Mo2SSe2Te [#156] / rev-vdW-DF2 / heat of formation -0.63 eV per atom
CrVRbO6 [#74], under 4 GPa / DFT (LDA) / hole conductivity effective mass (directional harmonic mean) 0.839 m0
TaPb2TiO6 [#25] / PET-OMat-S (machine-learned potential) / bulk modulus K 150 GPa
ZrSSe [P-3m1] / PBE+D3(BJ) / Hill-averaged shear modulus GH 26.35 GPa / aggregate Young's modulus Y (VRH) 63.93 GPa / C11 118.5 GPa / C12 22.47 GPa / C13 10.11 GPa / C33 47.55 GPa
B3ScAl2N6 [#157] / LAK / average volume per atom 9.0 Å^3/atom
YNiFeO4 [P-1] / PBE+U / largest single-site spin moment (m_max) 4.230 μB
Ga2Tl2SeTe3 [#42], uniaxial [100] strain of +0.75% / DFT (PBEsol) / d_max from Tl to its first coordination shell 3.511 Å / ⟨ε⊥⟩ -0.207 %
GaInAl2O6 [#146], uniaxial [11-20] strain of -1.6% / HSE06@PBE / theoretical Eg 4.82 eV
CoFeMn2 [#71], under biaxial strain of +2.4% in the (001) plane, other dimensions fixed / DFT (PBEsol) (remark: doubtful) / net spin moment 1.72 Bohr magnetons per atom
HfGeSi [#22] / DFT (PBEsol) / heat of formation -0.56 eV per atom
TiGeSi2O8 [#71] / DFT (PBEsol) / average volume per atom 8.8 Å^3/atom
InBN2 [#187] / SevenNet-l3i5 (machine-learned potential) (remark: doubtful: it includes the strain energy of another functional's geometry) / heat of formation 1.09 eV per atom
GdAu [Pm-3m], at 4 GPa / DFT (PBE) / theoretical Eg 0.00 eV
AgAlO2 [R-3m] / mBJ / electron effective mass m* 0.43 m0
Al4AsSb3 [#160], (0001) in-plane biaxial strain of +3% / DFT (PBEsol) (remark: without LO-TO splitting) / ω_max(Γ) 344 1/cm
Pt4GeSi3 [Cmc21], -0.5% biaxial strain in the (001) plane / DFT (r2SCAN) / cell parameter a 7.242 Å / unit-cell parameter b 11.96 Å / unit cell dimension c 5.679 Å / crystal density 12.66 g/cc / mean nearest-neighbor separation 2.428 Å / shortest Pt nearest-neighbour distance 2.413 Å
SnCdO3 [#12], (100) in-plane biaxial strain of -0.8% / DFT (PBEsol) (remark: doubtful) / hole conductivity effective mass (directional harmonic mean) 1.164 m0
Ba2RuNbO6 [P4/mmm] / hybrid DFT (HSE06) / net spin moment 0.11 Bohr magnetons per atom
TiBaCO [#156] / DFT (PBEsol) (remark: doubtful) / hole conductivity effective mass (directional harmonic mean) 1.888 m0
Ga4N2PAs [#156], uniaxial [0001] strain of +2.25% / DFT (PBE) / ⟨ε⊥⟩ -0.504 %
Pb2ZnNi [#164] / PET-OMat-S (machine-learned potential) / bulk modulus K 58 GPa
Mg5ZnO6 [Cmmm], -1% biaxial strain in the (001) plane / DFT (PBEsol) / cell parameter a 4.179 Å / unit-cell parameter b 12.54 Å / unit cell dimension c 4.252 Å / crystal density 4.217 g/cc / mean nearest-neighbor separation 2.081 Å / shortest Zn nearest-neighbour distance 2.090 Å
Lu2GaAlO6 [R3] / PBE+D3 / heat of formation -3.03 eV per atom
tetragonal BaTiO3 [P4mm], +1% biaxial strain in the (001) plane / rigid-ion Morse (force field) (remark: doubtful) / average volume per atom 12.9 Å^3/atom [experiment: unstrained BaTiO3 (P4mm): volume 12.85 Å³/atom (diffraction)]